Computed values

rock-salt ClRb / HSE06@PBE / calculated E_gap: 6.3 eV; vs experiment: band gap 8.3 eV
AlCu2Ni in F-43m / DFT-PBE / DOS near E_F (about ±0.2 eV): 0.412 states/eV per atom / mean carrier speed at the Fermi energy: 7.970 10⁵ m/s
zinc-blende CdTe in F-43m, under biaxial strain of -2.4% in the (001) plane / DFT-PBEsol / compression modulus: 45 GPa; vs experiment: unstrained CdTe (F-43m): bulk modulus 43.7 GPa
zinc-blende SeZn in F-43m, under biaxial strain of -1.5% in the (001) plane / DFT-PBEsol / effective mass of electrons: 0.09 m₀; vs experiment: unstrained SeZn (F-43m): electron mass 0.17 m_e
InLi2Mg in Fm-3m / DFT (LDA) / compression modulus: 37 GPa
ordered W0.25Mo0.75N in P-6m2 / DFT-PBEsol / elastic stiffness constant C33: 805.7 GPa / elastic stiffness constant C44: 242.2 GPa / ν_H: 0.243 / longitudinal sound speed in the polycrystalline material: 7.952 km s⁻¹ / S-wave velocity of the polycrystalline material: 4.633 km s⁻¹ / Debye temperature Θ_D from the average sound velocity: 713.5 K
ScAlN2 in R3m, +1.6% uniaxial strain along [1-100] / DFT (LDA) / hole effective mass (harmonic mean over directions): 2.086 m₀
cubic BaF2 in Fm-3m, -1.5% uniaxial strain along [110] / DFT-PBEsol / volume per atom: 19 A^3/atom; vs experiment: unstrained BaF2 (Fm-3m): volume 19.86 Å³/atom (diffraction)
CaO4Zn3 in P-43m / SevenNet-l3i5 (machine-learned potential) / heat of formation: -1.7 eV atom⁻¹
Li4HI3 in Pm-3m / PET-OMAD-S (machine-learned potential) / Debye temperature Θ_D from the average sound velocity: 231.3 K
fcc Pd, under biaxial strain of -1% in the (001) plane / DFT-PBEsol / ρ: 12.20 g cm⁻³ / nearest-neighbor distance averaged over all atoms: 2.714 Å / d_min(Pd–first shell): 2.714 Å / longest Pd bond length in the first coordination shell: 2.748 Å / strain component in the direction normal to (001): 1.495 %; vs experiment: unstrained Pd (cubic, Fm-3m): density 12 g/cm³ (293 K)
AgBr4K3 in Pm-3m / DFT (LDA) (remark: doubtful) / hole effective mass (harmonic mean over directions): 0.829 m₀